DFT results

When Sc2MgSe4 (Fd-3m) is measured, the optical gap is 2.3 eV (a weak edge, below a stronger one near 2.8 eV, at 295 K, from a Tauc plot of absorption, on a powder). According to HSE06, Sc2MgSe4 (space group P6_122, hexagonal) has a calculated bandgap energy of 1.82 eV.

At the r²SCANh level, BiAg47S24 (space group Amm2, orthorhombic) shows a calculated bandgap energy of 1.08 eV.

At the HSE06 level, Ti2CrO5 (space group Cmcm, orthorhombic) shows a calculated bandgap energy of 1.16 eV.

At the HSE06 level, PaInO4 (space group I4_1/a, tetragonal) shows a calculated bandgap energy of 4.64 eV.